First-principles data

According to PBEsol, La3Ti2N3O4 (I-4m2) (at 4 GPa) has a unit cell dimension a of 3.876 Å, a unit-cell parameter c of 20.37 Å, a crystallographic density Dx of 6.713 g/cm3, a mean NN distance of 2.116 Å, a minimum first-shell distance around N of 1.907 Å and a longest N–neighbour distance in the first coordination sphere of 1.942 Å.
At the PBE level, a sheet of MoSTe shows a formation energy from the elements of -0.51 eV atom⁻¹.
At the SevenNet-0 (machine-learned potential) level, CrW3C2N2 (Fmm2, orthorhombic) (-1.2% biaxial strain in the (001) plane) shows a strain energy of 4.816 meV per atom and an average in-plane stress (tensile positive) of -6.498 GPa.
Experiment gives Sn0.25Ge0.75S (Pnma) a band gap of 1.4 eV (nanostructure, diffuse reflectance). According to LDA, ordered Sn0.25Ge0.75S (C2/m, monoclinic) (-3% biaxial strain in the (001) plane, other dimensions held) has a calculated energy gap of 0.00 eV.
According to PBE+D3, lanthanum aluminate (LaAlO3) (Imma, orthorhombic) (-3% biaxial strain in the (001) plane, other dimensions held) has a hole eff. mass (directional harmonic avg.) of 0.971 m₀.
According to PET-OMat-S (machine-learned potential), CuWO3 (Pm-3m, cubic) (remark: without LO-TO splitting) has a maximum zone-center phonon frequency (no LO-TO splitting) of 651 1/cm.
According to MACE-MPA-0 (machine-learned potential), InBSb2 (R3m) has a C44 of 19.14 GPa, a Poisson's ratio (Voigt–Reuss–Hill average) of 0.336, an empirically predicted hardness HV of 2.170 GPa, a longitudinal wave velocity of the polycrystalline aggregate of 3.152 km s⁻¹, a transverse sound velocity vt of the polycrystalline aggregate of 1.567 km s⁻¹ and a Debye temperature from elastic constants of 176.3 K.
According to PBEsol, Mg2SnGeO6 (R3) (at 4 GPa) has a wavenumber of the lowest-lying optical phonon at the Brillouin zone centre (negative if imaginary) of 173.0 1/cm.
According to PET-OMat-S (machine-learned potential), Fe4CoPt3 (I4/mmm) (+2.4% biaxial strain in the (001) plane) has a strain energy of 7.748 meV per atom and an average in-plane stress (tensile positive) of 4.199 GPa.
According to PBE, GeCSi10 (Cm, monoclinic) has a minimum first-shell distance around Ge of 2.210 Å and a longest Ge–neighbour distance in the first coordination sphere of 2.454 Å.
At the revPBE+D3(BJ) level, CdZn2S3 (P3m1, trigonal) (-2.4% uniaxial strain along [1-100]) shows a hole eff. mass (directional harmonic avg.) of 0.535 m₀.
Experiment gives unstrained WB (I41/amd) a volume of 10.27 Å³/atom (diffraction). At the MACE-MPA-0 (machine-learned potential) level, α-tungsten monoboride (I41/amd, tetragonal) (-1% biaxial strain in the (001) plane) shows an atomic volume of 10.4 Å³/atom.